| Formula | Space group | Case | lab value | Theory | Remark | Result |
|---|---|---|---|---|---|---|
| tungsten ditelluride (WTe2) | R3m | - | WTe2 (Pmn21): Young's modulus 149.1 GPa (monolayer) | rev-vdW-DF2 | - | VRH shear modulus G 29.32 GPa; aggregate Young's modulus Y (VRH) 70.65 GPa; single-crystal elastic constant C11 133.0 GPa; single-crystal elastic constant C12 26.58 GPa; single-crystal elastic constant C13 14.61 GPa |
| Si11 Sn1 | R3 | on the lattice of GeSi11 | - | GFN1-xTB (tight binding) | - | VRH shear modulus G 42.22 GPa; aggregate Young's modulus Y (VRH) 109.9 GPa; single-crystal elastic constant C11 156.1 GPa; single-crystal elastic constant C12 64.35 GPa; single-crystal elastic constant C13 53.28 GPa |
| Pt2PdNiSi4 | Pm | - | - | PET-OMat-S (machine-learned potential) | - | VRH shear modulus G 60.51 GPa; aggregate Young's modulus Y (VRH) 161.4 GPa |
| Cr2 Hf2 N5 Zr1 | R3m | - | - | MACE-MPA-0 (machine-learned potential) | - | VRH shear modulus G 114.1 GPa; aggregate Young's modulus Y (VRH) 293.0 GPa; single-crystal elastic constant C11 390.2 GPa; single-crystal elastic constant C12 163.9 GPa; single-crystal elastic constant C13 151.7 GPa; single-crystal elastic constant C33 332.6 GPa |
| zinc-blende aluminum phosphide | F-43m | - | - | r²SCAN | - | VRH shear modulus G 52.12 GPa; aggregate Young's modulus Y (VRH) 131.3 GPa; single-crystal elastic constant C11 138.3 GPa; single-crystal elastic constant C12 67.53 GPa; single-crystal elastic constant C44 67.59 GPa |
| beta-Sn3N4 | P63/m | - | Sn3N4 (γ, spinel, Fd-3m): shear modulus 64 GPa (nanoindentation) | PBE+D3 | doubtful | VRH shear modulus G 35.55 GPa; aggregate Young's modulus Y (VRH) 95.66 GPa; single-crystal elastic constant C11 140.5 GPa; single-crystal elastic constant C12 96.73 GPa; single-crystal elastic constant C13 54.79 GPa; single-crystal elastic constant C33 239.7 GPa |
| sulfur (S) | P3121 | - | S (Fddd): Young's modulus 19.5 GPa; S (amorphous, glassy): shear modulus 2.1 GPa (273 K) | PBEsol+D3 | - | VRH shear modulus G 13.45 GPa; aggregate Young's modulus Y (VRH) 33.66 GPa; single-crystal elastic constant C11 22.33 GPa; single-crystal elastic constant C12 7.41 GPa; single-crystal elastic constant C13 22.07 GPa |
| hafnium germanate (HfGeO4) | R-3m | - | - | MACE-MPA-0 (machine-learned potential) | - | VRH shear modulus G 79.67 GPa; aggregate Young's modulus Y (VRH) 213.2 GPa; single-crystal elastic constant C11 333.1 GPa; single-crystal elastic constant C12 156.3 GPa; single-crystal elastic constant C13 189.0 GPa; single-crystal elastic constant C33 246.8 GPa |
| rock-salt ZnO | Fm-3m | - | ZnO (P63mc): shear modulus 47 GPa, Poisson's ratio 0.35; ZnO (hexagonal, P63mc): Young's modulus 122 GPa (polycrystal, 293 K) | GGA-PBEsol | - | VRH shear modulus G 69.27 GPa; aggregate Young's modulus Y (VRH) 185.0 GPa; single-crystal elastic constant C12 151.9 GPa; single-crystal elastic constant C44 83.10 GPa; Poisson's ratio (Voigt–Reuss–Hill average) 0.335 |
| SrMgGe | F-43m | - | - | LDA | - | VRH shear modulus G 21.86 GPa; aggregate Young's modulus Y (VRH) 55.91 GPa; single-crystal elastic constant C11 92.06 GPa; single-crystal elastic constant C12 17.13 GPa; single-crystal elastic constant C44 15.00 GPa |
| TiVO4 | P-421m | - | - | MACE-MPA-0 (machine-learned potential) | - | VRH shear modulus G 86.08 GPa; aggregate Young's modulus Y (VRH) 224.8 GPa; single-crystal elastic constant C11 234.7 GPa; single-crystal elastic constant C12 132.8 GPa; single-crystal elastic constant C13 177.5 GPa; single-crystal elastic constant C33 378.1 GPa |
| ordered Sc0.875In0.125N | Cmmm | - | - | PET-MAD-S 1.6 (machine-learned potential) | - | VRH shear modulus G 151.4 GPa; aggregate Young's modulus Y (VRH) 360.5 GPa; Poisson's ratio (Voigt–Reuss–Hill average) 0.190; speed of sound (longitudinal, polycrystalline) 8.975 km/s; polycrystalline transverse sound velocity 5.551 km/s; Debye temperature Θ_D from the average sound velocity 809.0 K |
| omega-titanium | - | - | shear modulus 60 GPa (polycrystal, resonant ultrasound), Young's modulus 152 GPa (polycrystal, resonant ultrasound), C11 178.9 GPa (300 K, measured polycrystal stiffness), C12 90.2 GPa (300 K, measured polycrystal stiffness), C13 60.8 GPa (300 K, measured polycrystal stiffness), C33 228.4 GPa (300 K, measured polycrystal stiffness) | EAM (force field) | - | VRH shear modulus G 32.28 GPa; aggregate Young's modulus Y (VRH) 87.98 GPa; single-crystal elastic constant C11 178.7 GPa; single-crystal elastic constant C12 100.5 GPa; single-crystal elastic constant C13 47.24 GPa; single-crystal elastic constant C33 214.7 GPa |
| CSnO4 | C2 | - | - | SevenNet-0 (machine-learned potential) | - | VRH shear modulus G 24.26 GPa; aggregate Young's modulus Y (VRH) 66.22 GPa; Poisson's ratio (Voigt–Reuss–Hill average) 0.365; speed of sound (longitudinal, polycrystalline) 4.898 km/s; polycrystalline transverse sound velocity 2.258 km/s; Debye temperature Θ_D from the average sound velocity 337.2 K |
| InGaSe2 | R3m | - | - | LDA | - | VRH shear modulus G 18.38 GPa; aggregate Young's modulus Y (VRH) 46.72 GPa; single-crystal elastic constant C11 82.49 GPa; single-crystal elastic constant C12 25.65 GPa; single-crystal elastic constant C13 17.48 GPa |
| Cd3 Sn1 Te4 | P4/mmm | - | - | PET-OMAD-S (machine-learned potential) | - | VRH shear modulus G 22.26 GPa; aggregate Young's modulus Y (VRH) 58.00 GPa; single-crystal elastic constant C11 75.95 GPa; single-crystal elastic constant C12 45.26 GPa; single-crystal elastic constant C13 24.04 GPa; single-crystal elastic constant C33 102.3 GPa |
| F4 Mg1 Rb2 | I4/mmm | on the lattice of K2MgF4 | - | PET-MAD-S 1.6 (machine-learned potential) | - | VRH shear modulus G 26.84 GPa; aggregate Young's modulus Y (VRH) 72.31 GPa; single-crystal elastic constant C11 130.7 GPa; single-crystal elastic constant C12 49.89 GPa; single-crystal elastic constant C13 47.84 GPa; single-crystal elastic constant C33 158.4 GPa |
| wurtzite gallium antimonide | P63mc | - | GaSb (F-43m): Young's modulus 85 GPa (polycrystal, 298 K); GaSb (zincblende, F-43m): shear modulus 35.4 GPa (isotropic polycrystal average) | GGA-PBE | doubtful | VRH shear modulus G 26.74 GPa; aggregate Young's modulus Y (VRH) 67.21 GPa; single-crystal elastic constant C11 83.91 GPa; single-crystal elastic constant C12 34.04 GPa; single-crystal elastic constant C13 18.88 GPa; single-crystal elastic constant C33 103.1 GPa |
| cubic perovskite barium metaplumbate | - | - | - | MACE-MPA-0 (machine-learned potential) | - | VRH shear modulus G 54.33 GPa; aggregate Young's modulus Y (VRH) 137.4 GPa; single-crystal elastic constant C11 188.6 GPa; single-crystal elastic constant C12 51.30 GPa; single-crystal elastic constant C44 46.44 GPa; Poisson's ratio (Voigt–Reuss–Hill average) 0.264 |
| LuIn2GaO6 | R3 | - | - | GGA-PBE | - | VRH shear modulus G 64.48 GPa; aggregate Young's modulus Y (VRH) 170.4 GPa; single-crystal elastic constant C11 273.1 GPa; single-crystal elastic constant C12 136.6 GPa; single-crystal elastic constant C13 102.7 GPa; single-crystal elastic constant C33 220.9 GPa |
| tungsten triselenide (WSe3) | Pm-3m | - | - | PET-MAD-S 1.6 (machine-learned potential) | - | VRH shear modulus G 22.73 GPa; aggregate Young's modulus Y (VRH) 62.25 GPa; single-crystal elastic constant C11 176.4 GPa; single-crystal elastic constant C12 31.25 GPa; single-crystal elastic constant C44 7.61 GPa; Poisson's ratio (Voigt–Reuss–Hill average) 0.370 |
| ordered Ba0.5Ca0.5Si2 | P2/m | - | - | PET-OMAD-S (machine-learned potential) | - | VRH shear modulus G 34.07 GPa; aggregate Young's modulus Y (VRH) 85.33 GPa; Poisson's ratio (Voigt–Reuss–Hill average) 0.252; speed of sound (longitudinal, polycrystalline) 5.406 km/s; polycrystalline transverse sound velocity 3.111 km/s; Debye temperature Θ_D from the average sound velocity 362.8 K |
| ordered InP0.5As0.5 | P-4m2 | - | - | GGA-PBE | doubtful | VRH shear modulus G 25.19 GPa; aggregate Young's modulus Y (VRH) 65.35 GPa; single-crystal elastic constant C11 91.61 GPa; single-crystal elastic constant C12 28.01 GPa; single-crystal elastic constant C13 41.90 GPa; single-crystal elastic constant C33 76.65 GPa |
| C | Fd-3m | - | shear modulus 535 GPa (diamond, Voigt-Reuss-Hill average), Young's modulus 1100 GPa (diamond, approximate value), C11 1076 GPa (diamond, single crystal, 298 K, adiabatic), C12 125.2 GPa (diamond), C44 576 GPa (diamond, single crystal, 298 K, adiabatic), Poisson's ratio 0.07 (diamond, indenter) | PET-MAD-S 1.6 (machine-learned potential) | - | VRH shear modulus G 487.7 GPa; aggregate Young's modulus Y (VRH) 1050 GPa; single-crystal elastic constant C11 1001 GPa; single-crystal elastic constant C12 119.1 GPa; single-crystal elastic constant C44 521.5 GPa; Poisson's ratio (Voigt–Reuss–Hill average) 0.076 |
| Cs4Pb3GeBr12 | Im-3m | - | - | MACE-MPA-0 (machine-learned potential) | - | VRH shear modulus G 8.92 GPa; aggregate Young's modulus Y (VRH) 23.39 GPa; single-crystal elastic constant C11 44.07 GPa; single-crystal elastic constant C12 9.02 GPa; single-crystal elastic constant C44 5.47 GPa; Poisson's ratio (Voigt–Reuss–Hill average) 0.312 |
| Ba1 Mg1 S2 | R-3m | - | - | MACE-MPA-0 (machine-learned potential) | - | VRH shear modulus G 20.34 GPa; aggregate Young's modulus Y (VRH) 54.04 GPa; single-crystal elastic constant C11 73.39 GPa; single-crystal elastic constant C12 46.95 GPa; single-crystal elastic constant C13 34.58 GPa; single-crystal elastic constant C33 94.33 GPa |
| As2 Cl1 Co2 P1 | P21 | - | - | SevenNet-0 (machine-learned potential) | - | VRH shear modulus G 47.58 GPa; aggregate Young's modulus Y (VRH) 121.9 GPa |
| Cd3 In2 O6 | R3m | - | - | MACE-MPA-0 (machine-learned potential) | - | VRH shear modulus G 25.26 GPa; aggregate Young's modulus Y (VRH) 70.52 GPa; single-crystal elastic constant C11 150.4 GPa; single-crystal elastic constant C12 110.2 GPa; single-crystal elastic constant C13 80.68 GPa; single-crystal elastic constant C33 172.3 GPa |
| C2 Ga1 In1 Y6 | Fm-3m | on the lattice of Y6AlGaC2 | - | PET-MAD-S 1.6 (machine-learned potential) | - | VRH shear modulus G 64.94 GPa; aggregate Young's modulus Y (VRH) 157.4 GPa; single-crystal elastic constant C11 185.6 GPa; single-crystal elastic constant C12 43.94 GPa; single-crystal elastic constant C44 61.28 GPa; Poisson's ratio (Voigt–Reuss–Hill average) 0.212 |
| Ge1 O6 Sn1 Zn2 | R3 | - | - | rigid-ion Morse (force field) | - | VRH shear modulus G 72.11 GPa; aggregate Young's modulus Y (VRH) 188.9 GPa; single-crystal elastic constant C11 332.8 GPa; single-crystal elastic constant C12 131.4 GPa; single-crystal elastic constant C13 80.83 GPa; single-crystal elastic constant C33 259.6 GPa |
| ordered Ta0.5Nb0.5W | P2/m | - | - | SevenNet-0 (machine-learned potential) | - | VRH shear modulus G 42.94 GPa; aggregate Young's modulus Y (VRH) 121.9 GPa; Poisson's ratio (Voigt–Reuss–Hill average) 0.419; speed of sound (longitudinal, polycrystalline) 4.454 km/s; polycrystalline transverse sound velocity 1.662 km/s; Debye temperature Θ_D from the average sound velocity 217.8 K |
| Cd1 Cu4 Mg3 O8 | Amm2 | - | - | SevenNet-0 (machine-learned potential) | - | VRH shear modulus G 38.07 GPa; aggregate Young's modulus Y (VRH) 100.3 GPa; Poisson's ratio (Voigt–Reuss–Hill average) 0.318; speed of sound (longitudinal, polycrystalline) 5.316 km/s; polycrystalline transverse sound velocity 2.747 km/s; Debye temperature Θ_D from the average sound velocity 403.6 K |